Experiment gives ZnWO4 (P2/c) a highest zone-centre phonon of 908 cm⁻¹ (wolframite, monoclinic, powder, 300 K, Raman scattering). Calculations on monoclinic ZnWO4 (zinc tungsten oxide) (space group P2/c) with r2SCANh (remark: without LO-TO splitting) yield an ω_max(Γ) of 923 cm⁻¹. With r2SCAN+rVV10, we obtain for YIn2Se4 (space group R-3m) an enthalpy of formation of -1.10 eV per atom. Calculations on monoclinic InCd2LiS4 (space group Cm) with r2SCAN+rVV10 yield a net magnetic moment μ of 0.00 μ_B/atom. Calculations on orthorhombic indium(III) molybdate with HSE06 yield an ion-clamped dielectric constant of 2.80, a frequency of the lowest Γ-point optical mode of 26 cm⁻¹ and a maximum phonon frequency ω_max at Γ (with NAC) of 1036 cm⁻¹. With r2SCAN, we obtain for the (11-20) facet of rhombohedral Al3CuNb2 (space group R-3m) a work function Φ of 4.54 eV. Calculations on orthorhombic Pt3Y2Ge5 (space group Cmc21) with r2SCAN yield a modulus of elasticity in shear of 52 GPa and a modulus of elasticity in tension of 136 GPa. Calculations on tetragonal Cr4CaC4 (space group I4/m) with r2SCAN, from the optical spectrum yield an intraband plasma frequency of 2.18 eV. With r2SCAN, we obtain for orthorhombic CoNbSi (space group Pnma) an incompressibility of 235 GPa. Calculations on Be2GeSiP4 (space group I-4) with HSE06 yield a calculated minimum direct energy gap of 1.93 eV. With r2SCAN, we obtain for orthorhombic TlICl4 (space group Fddd) (remark: with spin-orbit coupling) a decomposition energy ΔEd (compound minus competing phases) of 65 meV atom⁻¹. With r2SCAN+rVV10, we obtain for the (110) facet of cubic CdAgSb (space group F-43m) a work function Φ of 4.63 eV. Calculations on tetragonal ZnCdTe2 (space group I-42d) with r2SCAN with the gap of HSE06, with independent particles yield a film extinction coefficient at 365 nm of 0.72 and a 365 nm refractive index (RI) of the film of 3.67. Calculations on orthorhombic Sc2YTe (space group Cmcm) with r2SCAN+rVV10 yield a volume per atom of 25.4 A^3/atom. Calculations on Ta6Mo5Co (space group Immm) with r2SCAN yield a modulus of elasticity in shear of 99 GPa and a modulus of elasticity in tension of 260 GPa. Experimentally, Al0.5Ga0.5As (alloy, F-43m) has a thermal conductivity of 11 W/(m K) (alloy). With r2SCAN+rVV10, we obtain for CuPt-ordered AlGaAs2 a lattice thermal conductivity κa at 300 K from r2SCAN BTE calculations of 46.19 W/(m K), a lattice contribution to the thermal conductivity along b at 300 K (Boltzmann transport, r2SCAN meta-GGA) of 46.19 W/(m K), a lattice thermal conductivity along [001] at 300 K obtained by solving the BTE with r2SCAN force constants of 39.65 W/(m K), a κ-weighted median phonon MFP (r2SCAN, BTE, 300 K) of 187.4 nm, an average lattice thermal conductivity κL at 300 K without isotope scattering (Boltzmann transport equation, r2SCAN) of 44.81 W/(m K) and a four-phonon scattering fraction for heat-carrying modes at 300 K from the Boltzmann transport equation with r2SCAN of 10.3 %. With r2SCAN, we obtain for Ni3RhSi4 (space group Pmn21) a volume per atom of 12.4 A^3/atom.